Simulation summary

Q: What does PBE give for γ-CuTi [P4/nmm, tetragonal] (-0.8% uniaxial strain along [100])?
A: The cell volume per atom is 14.4 Å³/atom.
Experiment gives unstrained CuTi (P4/nmm) a volume of 14.22 Å³/atom (diffraction).

Q: What does LDA give for MoZrN2 [P-3m1, trigonal] (+1% uniaxial strain along [1-100])?
A: The cell volume per atom is 10.8 Å³/atom.

Q: What does PET-OMat-S (machine-learned potential) give for Ni2MgO3 [P-3m1, trigonal] (-3% biaxial strain in the (0001) plane)?
A: The cell volume per atom is 9.1 Å³/atom.

Q: What does r2SCAN+D3(BJ) give for chalcopyrite MgGeAs2?
A: The cell volume per atom is 24.3 Å³/atom.

Task: estimate the PBEsol result for Ca2ZrTiO6 [Pmm2].
Answer: cell volume per atom 13.1 Å³/atom

Q: What does r²SCAN give for ScMgSe2I [I-4m2, tetragonal] (at 1.5 GPa)?
A: The cell volume per atom is 28.7 Å³/atom.

Task: estimate the Buckingham (force field) result for TiO2 [Fd-3m, cubic] (+1.5% biaxial strain in the (001) plane).
Answer: cell volume per atom 25.6 Å³/atom
Experiment gives unstrained TiO2 (P42/mnm) a volume of 10.39 Å³/atom (300 K, diffraction).

Task: estimate the PET-OMat-S (machine-learned potential) result for FeCoSb4 [P2/m].
Answer: cell volume per atom 20.4 Å³/atom

Q: What does PET-MAD-S 1.6 (machine-learned potential) give for TaP [I41md, tetragonal]?
A: The cell volume per atom is 15.7 Å³/atom.

Task: estimate the PBEsol result for InYN2 [Cm, monoclinic] (+2.4% biaxial strain in the (010) plane).
Answer: cell volume per atom 13.9 Å³/atom

Q: What does LDA give for PtCoFe2B2 [Fmm2, orthorhombic]?
A: The cell volume per atom is 9.3 Å³/atom.

Q: What does PET-OMat-S (machine-learned potential) give for WMo2O9 [P-3m1, trigonal]?
A: The cell volume per atom is 14.0 Å³/atom.

Task: estimate the LDA result for AlSc2N3 [I4/mmm, tetragonal].
Answer: cell volume per atom 10.1 Å³/atom

Q: What does SevenNet-l3i5+D3(BJ) (machine-learned potential) give for FeZr2Se2S2 [Cm, monoclinic]?
A: The cell volume per atom is 19.8 Å³/atom.

Q: What does PET-OMat-S (machine-learned potential) give for BiZrBaNaO6 [F-43m, cubic] (-0.5% biaxial strain in the (001) plane)?
A: The cell volume per atom is 14.9 Å³/atom.

Task: estimate the PET-OMat-S (machine-learned potential) result for B5N3As2 [Imm2, orthorhombic].
Answer: cell volume per atom 8.7 Å³/atom

Task: estimate the PBE result for Nb2TaHfN4 [C2/m, monoclinic] (-1% uniaxial strain along [100]).
Answer: cell volume per atom 11.0 Å³/atom

Q: What does SevenNet-0 (machine-learned potential) give for ordered Rb0.4K0.6Cl [C2/m, monoclinic]?
A: The cell volume per atom is 29.9 Å³/atom.

Q: What does PBE give for Ti2PbSrO6 [Pmn21, orthorhombic]?
A: The cell volume per atom is 12.3 Å³/atom.

Task: estimate the MACE-MPA-0 (machine-learned potential) result for ordered Hf0.25Zr0.5Ti0.25N [Pmm2, orthorhombic] (-3% biaxial strain in the (001) plane).
Answer: cell volume per atom 11.1 Å³/atom

Task: estimate the MACE-MPA-0 (machine-learned potential) result for PbSi3CGe3 [R3m, rhombohedral] (at 3 GPa) (remark: doubtful: it relaxed to a cell whose proportions differ from the given one's by over 8%).
Answer: cell volume per atom 19.5 Å³/atom

Task: estimate the PET-OMAD-S (machine-learned potential) result for ordered Cd0.25Hg0.25Zn0.5Se [P3m1, trigonal].
Answer: cell volume per atom 25.3 Å³/atom

Q: What does SevenNet-l3i5 (machine-learned potential) give for hexagonal MoP (+2% biaxial strain in the (10-10) plane)?
A: The cell volume per atom is 14.8 Å³/atom.
When unstrained MoP (P-6m2) is measured, the volume is 14.35 Å³/atom (diffraction).

Q: What does PET-OMAD-S (machine-learned potential) give for α-Si3N4 [P31c, trigonal]?
A: The cell volume per atom is 10.5 Å³/atom.
Experimentally, it has a volume of 10.49 Å³/atom (diffraction).

Task: estimate the r²SCAN result for InSc2N3 [C2/m, monoclinic] (C2/m order with 44% unlike pairs).
Answer: cell volume per atom 11.9 Å³/atom

Q: What does PBEsol give for Cu3Ni2Co [Cm, monoclinic]?
A: The cell volume per atom is 10.9 Å³/atom.

Q: What does PET-OMat-S (machine-learned potential) give for ZnGe4S5 [I4/mmm] (at 4 GPa)?
A: The cell volume per atom is 18.5 Å³/atom.

Task: estimate the PBE result for cubic WO3 (-0.8% biaxial strain in the (111) plane).
Answer: cell volume per atom 14.0 Å³/atom
When unstrained WO3 (P21/c) is measured, the volume is 13.22 Å³/atom (diffraction).

Q: What does PBEsol give for V3Sb2Se3 [P-62m] (+2.4% uniaxial strain along [0001])?
A: The cell volume per atom is 19.7 Å³/atom.

Q: What does PET-OMAD-S (machine-learned potential) give for TaLaBa2O6 [C2/m, monoclinic] (-2% biaxial strain in the (001) plane)?
A: The cell volume per atom is 15.8 Å³/atom.

Q: What does PBE+D3(BJ) give for TaMoS4 [P-6m2] (-1% biaxial strain in the (0001) plane)?
A: The cell volume per atom is 17.7 Å³/atom.

Task: estimate the PBEsol result for SnGaAg [I4mm, tetragonal] (+2% biaxial strain in the (001) plane).
Answer: cell volume per atom 20.1 Å³/atom